Calculated properties

Formula; Symmetry; Functional; Remark; Result; experiment
Sn2AgKI6; R3; r2SCAN+rVV10; -; "K 3p PDOS per atom integrated over occupied states 6.0; occupied K 3p band center relative to the valence band maximum -13.97 eV; Ag 4d PDOS per atom integrated over occupied states 9.9; occupied Ag 4d band center relative to the valence band maximum -3.36 eV; Sn 5s PDOS per atom integrated over occupied states 1.9; occupied Sn 5s band center relative to the valence band maximum -6.03 eV"; -
Al3Co8Mn4Ge; R-3m; r²SCAN; -; "Vzz(Ge) -0.23 ×10²¹ V/m²; EFG asymmetry parameter η at the Ge site 0.00; absolute value of eQV_zz/h at the germanium nucleus 1.07 MHz; highest ν_NQR(Ge) 0.178 MHz"; -
Zn3Au4AgCa2; P-4m2; r²SCAN; elastically unstable; "stiffness coefficient c11 71.8 GPa; stiffness coefficient c12 79.7 GPa; stiffness coefficient c13 78.1 GPa; stiffness coefficient c33 126 GPa; stiffness coefficient c44 15.0 GPa; stiffness coefficient c66 19.4 GPa"; -
SnTi2S; R3m; r²SCAN; -; "bare plasma frequency ωpl 3.48 eV; vF,rms 3.86 ×10⁵ m/s; ρλ 17.2 ×10⁻¹⁶ Ω m²; smallest intraband plasma frequency 2.94 eV; max. plasma freq. 3.72 eV; ρλ product along the best axis 14.6 ×10⁻¹⁶ Ω m²"; -
MgCrB4; I-4m2; r²SCAN; -; "stiffness coefficient c11 435 GPa; stiffness coefficient c12 66.3 GPa; stiffness coefficient c13 60.2 GPa; stiffness coefficient c33 549 GPa; stiffness coefficient c44 206 GPa; stiffness coefficient c66 168 GPa"; -
AlCuTe2; I-42d; r2SCAN+rVV10; -; electron effective mass m* 0.42 m_e; -
CoPrGe; P4/nmm; r²SCAN; -; μ_net without 4f moments 0.00 μB per formula unit; -
NpCdCa2O6; R3; r2SCAN+U; -; "Vzz(Cd) 2.54 ×10²¹ V/m²; EFG asymmetry parameter η at the Cd site 0.00"; -
V3CrO8; Cm; r2SCAN+U shifted to the HSE06 gap; -; "long-wavelength index of refraction 3.30; electronic contribution to the dielectric constant 10.9; RI at 589 nm 2.47; static electronic birefringence 1.030; double refraction for 589 nm light 0.722; photon energy hν at the 1 per micron onset of direct absorption 0.74 eV"; -
MnRb3O3; P21/c; r2SCAN+U; -; calculated energy gap 2.07 eV; -
GaAu2LaSi; P4/nmm; r²SCAN; -; cell volume per atom 20.1 Å³/atom; -
(NH4)2C8O4F4; C2/m; r2SCAN+rVV10; -; electron effective mass m* 4.50 m_e; -
Zn2Cu3Ni2; P-1; r²SCAN; -; "imaginary part of the interband dielectric function at 3 eV 9.7; imaginary part of the interband dielectric function at 5 eV 7.7"; -
ZrCuSiAs-type ZnLaAsO; -; GW (G0W0 from r2SCAN); -; calculated energy gap 1.61 eV; band gap 1.5 eV (tetragonal ZrCuSiAs-type, quoted from earlier work)
PaNd2Rb2Se6; C2/m; r2SCAN+rVV10; -; "density of states effective mass for electrons 1.3 m_e; effective density of states in the conduction band at 300 K 3.9e+19 per cm³; ΔE to next CB (same spin) 0.01 eV; separation between the spin-up and spin-down conduction band minima 0.08 eV; DOS effective mass m*_DOS (holes) 12 m_e; Nv at 300 K 1e+21 per cm³"; -
Ca4CdO5; I4/m; r²SCAN; -; "E_above_hull 0.0 meV/atom; E_coh 5.20 eV/atom; crystallographic density Dx 4.31 g/cm^3"; -